When InAl$_2$PAs$_2$ (#71) (on the lattice of GaAl2PAs2) is calculated with DFT (PBEsol) (remark: without LO-TO splitting), the ω$_{max}$(Γ) is 321 1/cm.

When Mo$_3$Co$_3$Al$_2$ (#155) (at 4 GPa) is calculated with DFT (r2SCAN) (remark: without LO-TO splitting), the ω$_{max}$(Γ) is 349 1/cm.

We ran DFT (r2SCAN) on Be3Zn5S8 (P3m1) (remark: without LO-TO splitting) and found that its ω$_{max}$(Γ) is 630 1/cm.

We ran PET-OMat-S (machine-learned potential) on LaNiBi (#194) (remark: without LO-TO splitting) and found that its ω$_{max}$(Γ) is 180 1/cm.

When ZnGa2O4 (Fd-3m) at ambient pressure is measured, the highest zone-centre phonon is 706 cm⁻¹ (powder, Raman). We ran DFT (PBEsol) on spinel zinc gallate (at 1.5 GPa) (remark: without LO-TO splitting) and found that its ω$_{max}$(Γ) is 690 1/cm.

We ran MACE-MPA-0 (machine-learned potential) on rhombohedral double perovskite Ba$_2$BiSbO$_6$ (remark: without LO-TO splitting) and found that its ω$_{max}$(Γ) is 665 1/cm.

When MgYAu$_2$Cd$_2$ (#164) (+0.5% biaxial strain in the (0001) plane) is calculated with HSE12 (remark: without LO-TO splitting), the ω$_{max}$(Γ) is 230 1/cm.

When RbIrSe$_2$ (#164) is calculated with DFT (PBEsol) (remark: without LO-TO splitting), the ω$_{max}$(Γ) is 219 1/cm.

When Ga2Br4ICl (Cm) is calculated with rVV10 (remark: without LO-TO splitting), the ω$_{max}$(Γ) is 235 1/cm.

When rock-salt TaC (Fm-3m) (-1.5% biaxial strain in the (110) plane) is calculated with DFT (r2SCAN) (remark: without LO-TO splitting), the ω$_{max}$(Γ) is 591 1/cm.

When NiPtAl$_2$ (#123) is calculated with DFT (r2SCAN) (remark: without LO-TO splitting), the ω$_{max}$(Γ) is 344 1/cm.

Experimentally, CO2 (alpha-CO2 (cubic), Pa-3) has a highest zone-centre phonon of 2344 cm⁻¹ (film, 65 K, infrared transmission spectroscopy). We ran DFT (r2SCAN) on α-cristobalite-like CO2 (P41212) (remark: without LO-TO splitting) and found that its ω$_{max}$(Γ) is 1265 1/cm.

When ordered Na$_{0.5}$K$_{0.5}$H (#160) is calculated with DFT (r2SCAN) (remark: without LO-TO splitting), the ω$_{max}$(Γ) is 909 1/cm.

We ran DFT (PBEsol) on BeZn$_3$Te$_4$ (#156) (remark: without LO-TO splitting) and found that its ω$_{max}$(Γ) is 461 1/cm.

We ran PET-OMat-S (machine-learned potential) on V$_2$Pd (#69) (remark: without LO-TO splitting) and found that its ω$_{max}$(Γ) is 290 1/cm.

When ScIrSn (#216) is calculated with DFT (LDA) (remark: without LO-TO splitting), the ω$_{max}$(Γ) is 224 1/cm.